First-principles data

Within PBE, palladium ditelluride (No. 205) (remark: doubtful: the k-mesh, or the interpolation on it, may be too coarse) is found to have a shear modulus (Hill average) of 25.14 GPa, a Young's modulus (Hill average) of 67.86 GPa, an elastic constant C11 of 109.0 GPa, an elastic constant C12 of 58.33 GPa, an elastic constant C44 of 25.02 GPa and a Poisson's ratio (Hill average) of 0.350.

Within PBEsol, Ba2 Cu3 O7 Y1 (No. 47) (+2% uniaxial strain along [100]) (remark: doubtful) is found to have a density of states within about 0.4 eV of the Fermi level of 0.337 states/eV per atom.

Within r2SCAN+D3(BJ), Hg1 Pb1 Te2 (No. 160) (+3.6% biaxial strain in the (0001) plane) is found to have a calculated band gap of 0.33 eV.

CaTi4S8 (R-3m) was studied in PET-OMat-S (machine-learned potential), where its volume equals 21.3 Å³/atom.

Al1 B1 N1 P1 (No. 187) (+1.5% biaxial strain in the (0001) plane, other dimensions held) was studied in HSE06@PBE, where its calculated band gap equals 1.28 eV.

Within PBE, a 2D sheet of S8 Sn3 Zr1 (+0.75% uniaxial strain in its plane, at right angles to a shortest lattice vector) is found to have an ionization potential of 6.62 eV.

Ga1 N8 Sc1 Y6 (No. 12) was studied in PET-OMAD-S (machine-learned potential), where its shear modulus (Hill average) equals 99.45 GPa and its Young's modulus (Hill average) equals 249.0 GPa.

Al1 In1 Sb2 (No. 160) was studied in PBEsol, where its volume equals 31.9 Å³/atom.

In experiments on unstrained GaI3O9 (P63), the volume is 14.56 Å³/atom (290 K, diffraction). Within PBE, GaI3O9 (P63) (+1.2% biaxial strain in the (0001) plane) is found to have a volume of 15.6 Å³/atom.

Mg1 O3 Pb1 (No. 161) (at 5 GPa) was studied in AM05, where its volume equals 12.0 Å³/atom.

Within r2SCAN, C4 Hf1 Ta3 (No. 12) (+2% biaxial strain in the (100) plane) is found to have a longest distance from Ta to its first shell of neighbours of 2.283 Å and a strain normal to the (100) plane of -1.250 %.

LuTbTe2 (R-3m) was studied in PBEsol, where its calculated band gap equals 0.00 eV.

In experiments on BaO (NaCl type, Fm-3m), the smallest direct gap is 3.98 eV (single crystal, 2 K, direct gap at X point). Within GW (G0W0 from PBE), B8 baria is found to have a calculated smallest direct gap of 3.620 eV.

Within PBEsol, BST 50/50 (No. 123) (+1.2% uniaxial strain along [100]) (remark: doubtful) is found to have a hole mass (harmonic mean over directions) of 1.158 m_e.

Ca3 O9 Sn2 Zr1 (No. 65) was studied in rigid-ion Morse (force field), where its volume equals 13.3 Å³/atom.

Al5 In1 N6 (No. 156) (-1.6% biaxial strain in the (0001) plane) was studied in HSE06@PBE, where its calculated band gap equals 2.62 eV.

Within SevenNet-l3i5 (machine-learned potential), O6 Pb2 Sn1 Ti1 (No. 123) is found to have an elastic constant C44 of 72.41 GPa, a Poisson's ratio (Hill average) of 0.280, a longitudinal speed of sound in a polycrystal of 5.526 km/s, a transverse speed of sound in a polycrystal of 3.053 km/s and an elastic Debye temperature of 427.6 K.

Within PBEsol, cubic perovskite lanthanum aluminium oxide (+3% biaxial strain in the (111) plane) is found to have a lowest optical phonon at the zone centre (negative if imaginary) of 99.35 cm⁻¹.

Within PET-OMat-S (machine-learned potential), Al1 As5 In6 Sb2 (No. 8) (+0.5% uniaxial strain along [010]) is found to have a volume of 30.6 Å³/atom.

Within PBE, Li2 Nb1 S6 Ta1 (No. 146) is found to have a formation energy of -1.02 eV/atom.

As measured, MoO3 (Pnma) has a formation enthalpy of -180 kcal/mol. molybdic anhydride (No. 40) was studied in LDA (remark: doubtful: it includes the strain energy of another functional's geometry), where its formation energy equals -2.18 eV/atom.

N5 V4 Zr1 (No. 71) (+2.4% uniaxial strain along [100], other dimensions held) was studied in PBEsol, where its density of states within about 0.2 eV of the Fermi level equals 0.720 states/eV per atom and its uniaxial stress, positive in tension equals 10.77 GPa.

Co1 Cu1 In1 (No. 156) (-1% biaxial strain in the (0001) plane) was studied in LDA, where its volume equals 13.0 Å³/atom.

tetragonal lead(II) titanate (+1% biaxial strain in the (110) plane) was studied in MACE-MPA-0 (machine-learned potential), where its energy relative to the unstrained cell equals 1.487 meV/atom and its mean in-plane stress, positive in tension equals 1.631 GPa.

Within PBE, Co1 Na2 O4 Sn1 (No. 12) (remark: doubtful) is found to have an electron effective mass of 0.87 m_e.

Within PBEsol, Mo1 N2 W1 (No. 164) is found to have a formation energy of -0.52 eV/atom.

wurtzite indium monophosphide (No. 186) (+3.6% uniaxial strain along [0001]) was studied in Vashishta (force field), where its energy relative to the unstrained cell equals 11.04 meV/atom and its uniaxial stress, positive in tension equals 3.893 GPa.

Within MS2, NiAl4 (C2/m) (at 15 GPa) is found to have a density of states within about 0.2 eV of the Fermi level of 0.329 states/eV per atom.

Au4InSn (R3) was studied in PBEsol, where its formation energy equals -0.10 eV/atom.

Fe3CoNi2 (P4/mmm) (-1% biaxial strain in the (001) plane) was studied in PBE, where its density of states within about 0.2 eV of the Fermi level equals 0.872 states/eV per atom, its spin polarisation near the Fermi level equals -52.90 %, its largest spin moment on one atom equals 2.646 μB, its energy relative to the unstrained cell equals 1.730 meV/atom and its mean in-plane stress, positive in tension equals -2.343 GPa.

Lu1 O3 Y1 (No. 167) was studied in LDA, where its formation energy equals -3.89 eV/atom.

Within PET-OMAD-S (machine-learned potential), C1 Hf4 Mo2 N5 (No. 164) is found to have a bulk modulus of 272 GPa.